First-principles data

monoclinic LiAg7O4 (space group C2/m), +3% (100) biaxial strain / PBE0@PBE / calculated minimum direct energy gap 1.858 eV
L12 TiPd3 (space group Pm-3m) / GGA-PBEsol (remark: doubtful) / electronic density of states near the Fermi level (within about 0.2 eV) 0.324 states/eV per atom
rhombohedral ordered Cd0.5Hg0.5Se0.5Te0.5 (space group R3m), at the lattice parameters of MgHgSeTe / HSE / calculated minimum direct energy gap 0.504 eV
Li3PS4 (space group I-42m), at 2.5 GPa / GGA-PBE / calculated band gap Eg 2.83 eV
alpha-CsCl (space group Pm-3m) / LAK (remark: without LO-TO splitting) / highest Γ-point phonon frequency 101 cm-1 [measured: CsCl (Pm-3m): highest zone-centre phonon = 101 cm⁻¹ (film, far-infrared transmission)]
niobium(IV) selenide, two-dimensional crystal / MACE-MPA-0 (machine-learned potential) / mean 2D Young's modulus 68.92 N/m
rhombohedral Al5B2P7 (space group R3m) / r²SCAN / average volume per atom 18.0 Å^3/atom
rhombohedral ordered SnS1.25Se0.75 (space group R3m) / PET-OMAD-S (machine-learned potential) / softest optical mode frequency at q = 0 (negative if unstable) 55.04 cm-1
monoclinic ordered Sb2Se1.5Te1.5 (space group C2) / GGA-PBEsol / heat of formation -0.08 eV/atom
t-hafnium dioxide / PET-OMat-S (machine-learned potential) / relative energy vs. the Pca21 polymorph 24.82 meV/atom
orthorhombic NbMoC2 (space group Pmm2), +1% (001) biaxial strain / r²SCAN / electronic density of states near the Fermi level (within about 0.2 eV) 0.616 states/eV per atom / ⟨vF⟩ 3.730 10⁵ m/s / strain energy Es 4.695 meV/atom / avg. in-plane stress (+ = tension) 6.574 GPa
orthorhombic FeCoB (space group Fmmm) / PW91 / net magnetization 0.97 μB/atom
stannite-type copper zinc tin sulphide, +0.75% (110) biaxial strain / PET-OMat-S (machine-learned potential) / average volume per atom 20.5 Å^3/atom [measured: unstrained Cu2ZnSnS4 (I-4): volume = 20.02 Å³/atom (293 K, diffraction)]
monoclinic GeSi2 (space group Cm), 6 GPa / GFN1-xTB (tight binding) / average volume per atom 21.4 Å^3/atom
orthorhombic NaAlTe2 (space group Amm2) / r²SCAN+D3(BJ)-ATM / average volume per atom 28.2 Å^3/atom
hexagonal SrVSi3O9 (space group P-6c2) / PBE+U / unit-cell edge length a 6.574 Å / cell length c 9.827 Å